DFT results

| compound | symmetry | system | theory | remark | result | measured |
|---|---|---|---|---|---|---|
| orthorhombic Ta<sub>3</sub>N<sub>5</sub> | - | (001) in-plane biaxial strain of +0.8% | PBE | - | lattice constant a 3.937 Å; lattice constant b 10.39 Å; lattice constant c 10.28 Å; density 9.671 g/cm³; mean distance to the nearest neighbour 2.019 Å; shortest distance from N to its first shell of neighbours 1.969 Å | Ta3N5 (Cmcm): a = 3.893, b = 10.264, c = 10.264 Å (diffraction, on the paper's own axes); unstrained Ta3N5 (Cmcm): density 9.85 g/cm³ |
| Rb2PtH4 | I4/mmm | - | WC | - | calculated smallest direct gap 2.673 eV | - |
| fluorite PrO<sub>2</sub> | - | - | r2SCAN | - | magnetic moment 0.33 μB/atom | - |
| LaIr<sub>3</sub>GeSi | P6<sub>3</sub>/mmc | - | PET-OMat-S (machine-learned potential) | - | energy relative to the P6/mmm order 21.30 meV/atom | - |
| V<sub>5</sub>Ga<sub>2</sub>Sn | Fmmm | - | PBE | - | largest spin moment on one atom 0.000 μB | - |
| fluorite CdF<sub>2</sub> | - | - | r²SCAN+D4 | - | lowest optical phonon at the zone centre (negative if imaginary) 228.2 cm⁻¹; mean electronic relative permittivity 2.648; long-wavelength refractive index (mean over directions) 1.627; birefringence (extraordinary less ordinary index) 0.000 | electronic permittivity 2.4 (fluorite, 80 K), refractive index 1.53 (at 5500 nm) |
| SnZnO<sub>2</sub> | Cmc2<sub>1</sub> | external pressure of 1 GPa | rev-vdW-DF2 | - | calculated smallest direct gap 1.356 eV | - |
| ScGe<sub>2</sub>TaS<sub>6</sub> | Fm-3m | - | PET-OMAD-S (machine-learned potential) | - | volume 21.9 Å³/atom | - |
| TiBiSc2O6 | #146 | - | LAK | doubtful: it includes the strain energy of another functional's geometry | formation energy -3.01 eV/atom | - |
| Al<sub>2</sub>AsN | P4/mmm | under uniaxial strain of -4.5% in the [100] direction, other dimensions fixed | r2SCAN | - | density of states within about 0.2 eV of the Fermi level 0.102 states/eV per atom; energy relative to the unstrained cell 25.38 meV/atom; uniaxial stress, positive in tension -14.47 GPa | - |
| high quartz (SiO<sub>2</sub>) | - | - | PBE+D3 | - | volume 13.9 Å³/atom | volume 13.23 Å³/atom (diffraction) |
| monteponite (CdO) | - | - | PBE+U | - | highest zone-centre vibration of the computed cell 425.7 cm⁻¹ | - |